First-principles data

PbSn intermetallic in I4̄m2 (at 1 GPa) was studied in DFT (r2SCAN), where its density of states within about 0.2 eV of the Fermi level equals 0.518 states/eV per atom and its mean Fermi velocity equals 12.45 10⁵ m/s.
TiSi (titanium monosilicide) in Cmmm (-0.8% uniaxial strain along [001]) was studied in DFT (LDA), where its density of states within about 0.2 eV of the Fermi level equals 0.553 states/eV per atom, its energy relative to the unstrained cell equals 0.546 meV/atom and its uniaxial stress, positive in tension equals -1.516 GPa.
Within DFT (PBE), Co₃Pd₂Ni₃ intermetallic in Pm (+2% biaxial strain in the (001) plane, other dimensions held) is found to have a density of states within about 0.2 eV of the Fermi level of 1.343 states/eV per atom, a spin polarisation near the Fermi level of -77.08 %, a largest spin moment on one atom of 1.892 μB, an energy relative to the unstrained cell of 12.10 meV/atom and a mean in-plane stress, positive in tension of 7.732 GPa.
Within RPBE, BaYMn2O5 in P4/mmm (remark: not the ground state) is found to have a density of states within about 0.2 eV of the Fermi level of 0.264 states/eV per atom, a spin polarisation near the Fermi level of 15.87 % and a largest spin moment on one atom of 3.527 μB. In the lab, BaYMn2O5 (P4/nmm) shows an ordered moment of 2.91 μB (for Mn, powder neutron diffraction).
the tantalum niobium molybdenum carbide Ta₂NbMoC₄ in C2/m (+0.75% biaxial strain in the (100) plane) was studied in DFT (PBEsol), where its density of states within about 0.2 eV of the Fermi level equals 0.316 states/eV per atom, its energy relative to the unstrained cell equals 1.955 meV/atom and its mean in-plane stress, positive in tension equals 4.448 GPa.
Within DFT (r2SCAN), Ba₄TlCdSn₂ intermetallic in R3̄m is found to have a density of states within about 0.2 eV of the Fermi level of 0.692 states/eV per atom.
CuBiOTe in P4/nmm was studied in RPBE, where its density of states within about 0.2 eV of the Fermi level equals 0.078 states/eV per atom.
Within DFT (PBEsol), PbPdO2 in Imma (+1.5% uniaxial strain along [001], other dimensions held) (remark: doubtful) is found to have a density of states within about 0.2 eV of the Fermi level of 0.074 states/eV per atom.
ordered MnSe₀.₇₅Te₀.₂₅ in Cm (on the lattice of Zn4Se3Te) was studied in DFT (PBE), where its density of states within about 0.2 eV of the Fermi level equals 0.675 states/eV per atom, its spin polarisation near the Fermi level equals -51.30 % and its largest spin moment on one atom equals 4.152 μB.
Within DFT (PBEsol), Al₄N₃Sb in P3m1 (at 2 GPa) is found to have a density of states within about 0.2 eV of the Fermi level of 0.176 states/eV per atom.
Within DFT (LDA), a freestanding sheet of ordered ReS₀.₅Se₁.₅ is found to have a density of states within about 0.2 eV of the Fermi level of 0.232 states/eV per atom.
Within DFT (LDA), TaTiRu₂ intermetallic in P4/mmm (-1.5% biaxial strain in the (100) plane) is found to have a density of states within about 0.2 eV of the Fermi level of 0.750 states/eV per atom, an energy relative to the unstrained cell of 7.198 meV/atom and a mean in-plane stress, positive in tension of -4.747 GPa.
Within WC, Cd₃SeTe₂ in P3̄m1 is found to have a density of states within about 0.2 eV of the Fermi level of 0.340 states/eV per atom.
β-niobium subnitride in P3̄1m (-3.6% biaxial strain in the (0001) plane) was studied in revTPSS (remark: doubtful: the k-mesh, or the interpolation on it, may be too coarse), where its density of states within about 0.2 eV of the Fermi level equals 0.365 states/eV per atom.
CrAlF5 in Immm was studied in RPBE, where its density of states within about 0.2 eV of the Fermi level equals 0.126 states/eV per atom, its spin polarisation near the Fermi level equals 100 % and its largest spin moment on one atom equals 3.757 μB.
ordered W₀.₇₅Mo₀.₂₅ in Pm3̄m was studied in DFT (LDA), where its density of states within about 0.2 eV of the Fermi level equals 1.151 states/eV per atom and its mean Fermi velocity equals 4.314 10⁵ m/s.
Within r2SCAN+rVV10, PdPtSe2 in R3m (on the lattice of PdPtTe2) is found to have a density of states within about 0.2 eV of the Fermi level of 0.594 states/eV per atom and a mean Fermi velocity of 5.287 10⁵ m/s.
L12 FePt₃ was studied in DFT (r2SCAN) (remark: not the ground state), where its density of states within about 0.2 eV of the Fermi level equals 0.741 states/eV per atom, its mean Fermi velocity equals 4.271 10⁵ m/s, its spin polarisation near the Fermi level equals -23.90 % and its largest spin moment on one atom equals 3.511 μB. Experiment gives it an ordered moment of 3.3 μB (for Fe).
MoMn5Ir2 in Amm2 (+1.6% biaxial strain in the (010) plane) was studied in DFT (PBE), where its density of states within about 0.2 eV of the Fermi level equals 1.170 states/eV per atom.
Within DFT (PBE), HfSe2 in Fm-3m is found to have a density of states within about 0.2 eV of the Fermi level of 0.270 states/eV per atom and a mean Fermi velocity of 4.565 10⁵ m/s.
Within DFT (r2SCAN), a freestanding sheet of MoTe₂ (molybdenum(IV) telluride) (remark: doubtful) is found to have a density of states within about 0.2 eV of the Fermi level of 0.155 states/eV per atom.
the cadmium mercury bismuth chloride CdHgBiCl in P3m1 (at 0.5 GPa) was studied in MS2, where its density of states within about 0.2 eV of the Fermi level equals 0.258 states/eV per atom.
ordered Cd₀.₅Zn₀.₅Te in R3̄m was studied in TPSS, where its density of states within about 0.2 eV of the Fermi level equals 0.442 states/eV per atom and its mean Fermi velocity equals 5.194 10⁵ m/s.
Within DFT (PBE), MgAl₂ intermetallic in Fd3̄m (+1.5% biaxial strain in the (001) plane) is found to have a density of states within about 0.2 eV of the Fermi level of 0.354 states/eV per atom, an energy relative to the unstrained cell of 2.205 meV/atom and a mean in-plane stress, positive in tension of 1.332 GPa.